Calculated properties

At the DFT-PBE level, orthorhombic perovskite BaTiO3 shows a lattice constant a of 3.982 Å, a unit cell dimension b of 5.808 Å, a unit cell dimension c of 5.860 Å, a D_calc of 5.715 g/cc, a nearest-neighbor distance averaged over all atoms of 2.069 Å and a d_min(Ba–first shell) of 2.792 Å. Measurements on BaTiO3 (Amm2) find a = 3.99, b = 5.669, c = 5.682 Å (diffraction, on the paper's own axes). Measurements on BaTiO3 (P4mm) find a density of 6.02 g/cm³ (300 K).
At the HSE06@PBE level, GeSi2 (Cm) (-1% uniaxial strain along [100]) shows a calculated energy gap of 0.84 eV.